DFT results

CuNiAl12 in R-3 was studied in HSE06, where its calculated band gap equals 0.00 eV.

The (001) surface plane of PtPd2Cu intermetallic in Cmcm (5.7 Å film) was studied in GGA-PBEsol, where its work function φ equals 5.35 eV.

The (100) surface plane of Cd2HgS2Te in I-4m2 (10.8 Å film) was studied in r2SCAN+D4, where its ionization energy equals 5.53 eV.

FeIr8 intermetallic in I4/mmm was studied in r²SCAN, where its magnetic moment per atom equals 0.22 μ_B/atom.

Within MS2, CoGa3 in P42/mnm is found to have a calculated band gap of 0.00 eV. Experimentally, it has a band gap of 0 eV (tetragonal, a metal, no gap).

A neutral Sr-site vacancy (V_{Sr}) (20-fold site) in Sr3Ag2Ga7 intermetallic in C2/m (36-atom cell, from the pure elements) was studied in r2SCAN+SOC (remark: doubtful: it includes the strain energy of another functional's geometry), where its E_form equals 2.29 eV.

the palladium cobalt tantalum selenide PdCo2Ta4Se12 in C2/m was studied in HSE06+D3(BJ), where its calculated band gap equals 0.18 eV.

Within rVV10, a two-dimensional (2D) nanosheet of Li2TeI6 in R-3 (1 layer) (remark: doubtful) is found to have an effective mass of electrons of 2.11 mₑ.

Within HSE06, the strontium copper germanide SrCuGe in P-6m2 is found to have a calculated band gap of 0.00 eV.

Sc2Cu4Ga3Al intermetallic in P-4m2 was studied in HSE06, where its mean density of states in a window of roughly ±0.4 eV centred on EF equals 0.415 states/eV per atom.

A neutral Se-site vacancy (V_{Se}) in TaPtSe2Te2 in P-3m1 (24-atom cell, from the pure elements) was studied in rVV10, where its E_form equals 1.75 eV.

A neutral Al vacancy (13-fold site) in Rh3Al4 in R-3m (28-atom cell) was studied in HSE06, where its mean density of states in a window of roughly ±0.4 eV centred on EF equals 0.365 states/eV per atom.

Within GGA-PBEsol, the (101) surface plane of Hf3Zn2 intermetallic in P4/mmm (9.5 Å film) is found to have a surface energy of 2.06 J/m^2.

A neutral N-site vacancy (V_{N}) (site 1 of 7) in yttrium scandium indium nitride Y2Sc4InN7 in Imm2 (28-atom cell, from the pure elements) was studied in LDA (remark: doubtful: it includes the strain energy of another functional's geometry), where its E_form equals 2.68 eV.

Within HSE12, the zirconium cobalt silicide Zr2Co3Si4 in Cmce is found to have a mean density of states in a window of roughly ±0.4 eV centred on EF of 0.312 states/eV per atom.

Within r²SCAN, the lead cadmium telluride Pb2CdTe3 in Immm is found to have a volume of 32.6 A^3/atom.

An In dopant on a Sn site (In_{Sn}) (next to 3 Ge and 1 Sn) in Sn3Ge3Si2 in Pm (1 in 12) was studied in SG4 (remark: doubtful: it includes the strain energy of another functional's geometry), where its ΔE_sub equals 0.41 eV.

Within GGA-PBEsol, Co in Fm-3m is found to have a volume of 10.4 A^3/atom. When it is measured, the volume is 11.13 Å³/atom (diffraction).

An I dopant on a Se site (I_{Se}) (site 1 of 2) in Hf5S6Se4 in C2/m (1 in 12) was studied in rVV10, where its ΔE_sub equals 0.16 eV.

W8Ru in I4/mmm was studied in PET-MAD-S 1.6 (machine-learned potential), where its K0 equals 248 GPa.

A neutral As antisite on the In site (As_{In}) (site 1 of 4) in In2Al2AsSb3 in Cm (48-atom cell, from the pure elements) was studied in r2SCAN+rVV10, where its E_form equals 1.45 eV.

GeSi8C in R3m was studied in PET-MAD-S 1.6 (machine-learned potential), where its volume equals 18.4 A^3/atom.

A La dopant on a Sr site (La_{Sr}) (site 3 of 3) in strontium gold germanide Sr5Au4Ge in P4/mmm (1 in 20) was studied in rMS-RPBEl (remark: doubtful: it includes the strain energy of another functional's geometry), where its ΔE_sub equals -0.41 eV.

Within evGW0@r2SCAN, a neutral S antisite on the Sn site (S_{Sn}) in Sn2Pt2SSe7 in P1 (36-atom cell) is found to have a calculated widest gap in the density of states around EF of 1.203 eV and a calculated HOMO-LUMO gap of 1.203 eV.

Within HSE06, the (010) surface plane of YSeO3F in P2_1/m (10.5 Å film) is found to have an average nearest-neighbor distance of 1.858 Å, a slab thickness between the outermost nuclei of 9.442 Å and a minimum atomic pair distance r_min of 1.652 Å.

the barium calcium tin antimonide BaCa3Sn2Sb4 in C2 was studied in PET-MAD-S 1.6 (machine-learned potential), where its K0 equals 40 GPa.

A Sn dopant on an Al site (Sn_{Al}) in Pt2CuAl intermetallic in I4/mmm (1 in 8) was studied in r2SCAN+D3(BJ)+SOC, where its mean density of states in a window of roughly ±0.4 eV centred on EF equals 0.242 states/eV per atom.

Within GGA-PBEsol, a neutral Mg-site vacancy (V_{Mg}) (10-fold site) in BaMg8Al4 intermetallic in I4/mmm (52-atom cell) is found to have a mean density of states in a window of roughly ±0.4 eV centred on EF of 0.417 states/eV per atom.

Within r2SCAN+rVV10, the (100) surface plane of avogadrite (KBF4) in Pnma (13.0 Å film) (remark: doubtful) is found to have a calculated band gap of 8.15 eV.

A neutral Pb vacancy (site 1 of 4) in Pb6CdSnS8 in P2/m (32-atom cell) was studied in HSE06, where its calculated widest gap in the density of states around EF equals 0.711 eV and its calculated HOMO-LUMO gap equals 0.711 eV.

Within HISS, a thin (010)-oriented layer of Y2Ni2Sn intermetallic (about 11 Å thick, with Au for the outermost Ni) is found to have a calculated band gap of 0.00 eV.

A sheet of PtS2 in R-3m (1 layer) was studied in r2SCAN+D3(BJ), where its E_vac − E_CBM equals 4.58 eV.